Computed values

Crystal; Symmetry; System; Theory; Remark; Work function [eV]; observed
Zr4NO; I41md; (110) surface, 8.0 Å film; r2SCAN; -; 3.50; -
(1 1 0) Ba₅Mg surface; P4/mmm, No. 123; 12.3 Å thick layer; PBEsol; -; 2.46; -
(1 0 0) SrRh₂SiAs surface; I4mm, No. 107; 6.2 Å thick layer; HSE06; -; 3.87; -
(1 0 0) TiPt₃ surface; I4/mmm, No. 139; 5.8 Å thick layer; PBEsol; -; 4.85; TiPt3 (Pm-3m): work function 5.02 eV (single crystal, (111) face, ultraviolet photoelectron spectroscopy)
(0001) Au₂Cu₃ surface; R-3m, No. 166; 14.3 Å thick layer; PBEsol; -; 4.69; -
(0 1 0) MnFe₄ surface; Fmmm, No. 69; 3.9 Å thick layer; PBEsol; doubtful; 4.95; -
La2AgF8; C2/m; (010) surface, 11.3 Å film; PBEsol; -; 6.15; -
(0 0 1) Ba₂TaO₄ surface; I4/mmm, No. 139; 6.6 Å thick layer; r2SCAN; -; 2.58; -